DFT results

* Ag2Y (space group Fd-3m): PET-OMat-S (machine-learned potential) shear modulus (Hill average) 16.49 GPa, Young's modulus (Hill average) 45.70 GPa, elastic constant C11 84.60 GPa, elastic constant C12 57.49 GPa, elastic constant C44 18.80 GPa, Poisson's ratio (Hill average) 0.386
* V3HfO8 (space group #47): SevenNet-l3i5 (machine-learned potential) shear modulus (Hill average) 90.18 GPa, Young's modulus (Hill average) 240.1 GPa
* ordered RbTa0.5Nb0.5O3 (space group #123): LDA shear modulus (Hill average) 134.1 GPa, Young's modulus (Hill average) 331.5 GPa, elastic constant C11 448.9 GPa, elastic constant C12 89.57 GPa, elastic constant C13 89.47 GPa
* Cu6NiPt (space group #123): PET-OMat-S (machine-learned potential) shear modulus (Hill average) 57.41 GPa, Young's modulus (Hill average) 154.2 GPa, elastic constant C11 206.9 GPa, elastic constant C12 138.5 GPa, elastic constant C13 146.1 GPa, elastic constant C33 197.6 GPa
* SrMgTe2 (space group P4/mmm): MACE-MPA-0 (machine-learned potential) shear modulus (Hill average) 23.45 GPa, Young's modulus (Hill average) 58.18 GPa, elastic constant C11 69.97 GPa, elastic constant C12 26.44 GPa, elastic constant C13 15.91 GPa, elastic constant C33 80.12 GPa
* CoMgO3 (space group #148): SevenNet-0 (machine-learned potential) shear modulus (Hill average) 45.97 GPa, Young's modulus (Hill average) 122.3 GPa, elastic constant C11 191.5 GPa, elastic constant C12 97.06 GPa, elastic constant C13 77.53 GPa, elastic constant C33 193.4 GPa
* zinc-blende SnC (space group F-43m): GGA-PBEsol shear modulus (Hill average) 87.45 GPa, Young's modulus (Hill average) 215.7 GPa, elastic constant C11 209.6 GPa, elastic constant C12 97.33 GPa, elastic constant C44 117.7 GPa
* Hg6SSe5 (space group #146), in the Cd6SSe5 lattice: r²SCAN shear modulus (Hill average) 12.18 GPa, Young's modulus (Hill average) 33.99 GPa, elastic constant C11 70.79 GPa, elastic constant C12 48.81 GPa, elastic constant C13 41.32 GPa, elastic constant C33 84.55 GPa
* SnTiCa2O6 (space group #123): SevenNet-0 (machine-learned potential) shear modulus (Hill average) 89.89 GPa, Young's modulus (Hill average) 227.7 GPa, elastic constant C11 279.5 GPa, elastic constant C12 121.0 GPa, elastic constant C13 87.91 GPa, elastic constant C33 309.1 GPa
* Ga5AlN6 (space group Cm): GFN1-xTB (tight binding) shear modulus (Hill average) 52.12 GPa, Young's modulus (Hill average) 132.7 GPa, Poisson's ratio (Hill average) 0.273, Vickers hardness (empirical estimate) 7.870 GPa, longitudinal speed of sound in a polycrystal 5.809 km/s, transverse speed of sound in a polycrystal 3.245 km/s
* GaP (space group #166): PET-MAD-S 1.6 (machine-learned potential) shear modulus (Hill average) 50.71 GPa, Young's modulus (Hill average) 124.8 GPa, energy relative to the Pa-3 structure -55.41 meV/atom, Poisson's ratio (Hill average) 0.231, Vickers hardness (empirical estimate) 7.657 GPa, longitudinal speed of sound in a polycrystal 5.930 km/s [expt.: GaP (F-43m): shear modulus 56.5 GPa, Young's modulus 140 GPa, longitudinal speed of sound 6.32 km/s (298 K); GaP (zinc-blende, F-43m): Knoop hardness 950 kgf/mm²; GaP (zincblende, F-43m): Poisson's ratio 0.307]
* MnScSr2O5F (space group #47): GGA-PBEsol (remark: not the ground state) shear modulus (Hill average) 91.07 GPa, Young's modulus (Hill average) 226.4 GPa, largest spin moment on one atom 2.336 μB, Poisson's ratio (Hill average) 0.243, longitudinal speed of sound in a polycrystal 7.243 km/s, transverse speed of sound in a polycrystal 4.221 km/s
* ordered Sn0.1Si0.4Ge0.5 (space group #8): PET-OMat-S (machine-learned potential) shear modulus (Hill average) 44.26 GPa, Young's modulus (Hill average) 107.9 GPa
* Li2BiSbS6 (space group R-3): PET-OMat-S (machine-learned potential) shear modulus (Hill average) 8.82 GPa, Young's modulus (Hill average) 23.31 GPa, elastic constant C11 36.87 GPa, elastic constant C12 19.19 GPa, elastic constant C13 13.25 GPa, elastic constant C33 32.33 GPa
* FeAuB8 (space group C2/m): PET-OMat-S (machine-learned potential) shear modulus (Hill average) 104.1 GPa, Young's modulus (Hill average) 263.4 GPa, Poisson's ratio (Hill average) 0.265, longitudinal speed of sound in a polycrystal 6.970 km/s, transverse speed of sound in a polycrystal 3.943 km/s, elastic Debye temperature 642.0 K
* LaLuNb2O8 (space group C2): SevenNet-l3i5 (machine-learned potential) shear modulus (Hill average) 42.86 GPa, Young's modulus (Hill average) 115.0 GPa, Poisson's ratio (Hill average) 0.342, longitudinal speed of sound in a polycrystal 5.214 km/s, transverse speed of sound in a polycrystal 2.554 km/s, elastic Debye temperature 361.2 K
* GaAl4As5 (space group I-4): GFN1-xTB (tight binding) shear modulus (Hill average) 28.27 GPa, Young's modulus (Hill average) 74.00 GPa
* SnGe7 (space group P-43m): PET-OMAD-S (machine-learned potential) shear modulus (Hill average) 33.74 GPa, Young's modulus (Hill average) 85.03 GPa, elastic constant C11 91.54 GPa, elastic constant C12 42.83 GPa, elastic constant C44 41.97 GPa, Poisson's ratio (Hill average) 0.260
* LiNiY2Mg (space group #65): PET-OMat-S (machine-learned potential) shear modulus (Hill average) 16.73 GPa, Young's modulus (Hill average) 43.68 GPa, Poisson's ratio (Hill average) 0.306, longitudinal speed of sound in a polycrystal 3.942 km/s, transverse speed of sound in a polycrystal 2.085 km/s, elastic Debye temperature 243.6 K
* SnMnO3 (space group #161): PET-OMat-S (machine-learned potential) shear modulus (Hill average) 70.15 GPa, Young's modulus (Hill average) 182.3 GPa, elastic constant C11 265.9 GPa, elastic constant C12 122.1 GPa, elastic constant C13 101.5 GPa, elastic constant C33 200.9 GPa
* HfO2 (space group #29): MACE-MPA-0 (machine-learned potential) shear modulus (Hill average) 104.6 GPa, Young's modulus (Hill average) 268.7 GPa, Poisson's ratio (Hill average) 0.284, longitudinal speed of sound in a polycrystal 5.787 km/s, transverse speed of sound in a polycrystal 3.178 km/s, elastic Debye temperature 470.7 K [expt.: HfO2 (P21/c): shear modulus 109.2 GPa (powder, sonic resonance at room temperature), Debye temperature 484 K (polycrystal, from elastic constants, from sonic-resonance elastic moduli); HfO2 (monoclinic, P21/c): Young's modulus 240 GPa (298 K); HfO2 (phase not stated): Poisson's ratio 0.25 (bulk value)]
* CaMg2Sb2 (space group P-3m1), on the lattice of CaMg2Bi2: PET-OMAD-S (machine-learned potential) shear modulus (Hill average) 23.21 GPa, Young's modulus (Hill average) 55.89 GPa, elastic constant C11 66.05 GPa, elastic constant C12 19.26 GPa, elastic constant C13 14.55 GPa, elastic constant C33 56.26 GPa
* Ga3PAs2 (space group #119), in the In3PAs2 lattice: GFN1-xTB (tight binding) shear modulus (Hill average) 24.11 GPa, Young's modulus (Hill average) 55.62 GPa, elastic constant C11 60.91 GPa, elastic constant C12 6.75 GPa, elastic constant C13 12.66 GPa, elastic constant C33 54.85 GPa
* Sc2ZnGeO6 (space group #187): MACE-MPA-0 (machine-learned potential) shear modulus (Hill average) 42.05 GPa, Young's modulus (Hill average) 114.2 GPa, elastic constant C11 209.8 GPa, elastic constant C12 145.5 GPa, elastic constant C13 105.7 GPa, elastic constant C33 135.8 GPa
* Nb2Zr2HfN5 (space group #8): PET-MAD-S 1.6 (machine-learned potential) shear modulus (Hill average) 113.7 GPa, Young's modulus (Hill average) 291.0 GPa
* In3V3N8 (space group P-6): PET-OMat-S (machine-learned potential) shear modulus (Hill average) 18.97 GPa, Young's modulus (Hill average) 53.69 GPa, elastic constant C11 122.7 GPa, elastic constant C12 101.8 GPa, elastic constant C13 74.18 GPa, elastic constant C33 216.1 GPa
* AlSc6YN8 (space group #12): PET-OMat-S (machine-learned potential) shear modulus (Hill average) 138.1 GPa, Young's modulus (Hill average) 333.2 GPa
* GaTi3N4 (space group #221): GFN1-xTB (tight binding) shear modulus (Hill average) 110.9 GPa, Young's modulus (Hill average) 283.8 GPa, elastic constant C11 384.2 GPa, elastic constant C12 129.8 GPa, elastic constant C44 101.2 GPa
* Al2CuNi (space group #65): EAM (force field) shear modulus (Hill average) 14.64 GPa, Young's modulus (Hill average) 41.49 GPa, Poisson's ratio (Hill average) 0.417, longitudinal speed of sound in a polycrystal 4.813 km/s, transverse speed of sound in a polycrystal 1.817 km/s, elastic Debye temperature 241.1 K
* rock-salt BN: rVV10 shear modulus (Hill average) 276.9 GPa, Young's modulus (Hill average) 658.8 GPa, energy relative to the R3m structure 1947 meV/atom, Poisson's ratio (Hill average) 0.190 [expt.: BN (F-43m): Poisson's ratio 0.12 (single crystal, dense-aggregate value from single-crystal elastic constants); BN (cubic, F-43m): shear modulus 405 GPa (polycrystal, 298 K, binderless sintered, grain size 2-12 um); BN (hexagonal, P63/mmc): Young's modulus 85.91 GPa (ceramic, 296 K, hot-pressed, anisotropic, parallel direction)]
* VPdGeSi (space group #6): PET-OMat-S (machine-learned potential) shear modulus (Hill average) 61.84 GPa, Young's modulus (Hill average) 161.2 GPa
* Ta2S5 (space group #139): PET-MAD-S 1.6 (machine-learned potential) shear modulus (Hill average) 22.76 GPa, Young's modulus (Hill average) 60.94 GPa, energy relative to the C2/m structure 202.0 meV/atom, Poisson's ratio (Hill average) 0.339, longitudinal speed of sound in a polycrystal 5.050 km/s, transverse speed of sound in a polycrystal 2.491 km/s